Simulation summary

Q: What does optB88-vdW give for WS3 [Pm-3m] (-2.4% biaxial strain in the (111) plane) (remark: doubtful)?
A: The lowest Γ-point phonon frequency excluding acoustic modes (imaginary reported as negative) is -34.60 cm-1.

Q: What does vdW-DF-cx give for zirconium disulfide (ZrS2) [P-3m1]?
A: The V/N is 22 A^3/atom.

Task: estimate the SCAN result for rock-salt niobium carbide.
Answer: V/N 11 A^3/atom
Measurements on it find a volume of 11.16 Å³/atom (diffraction).

Q: What does rigid-ion Morse (force field) give for GeSiO4 [P321]?
A: The V/N is 18 A^3/atom.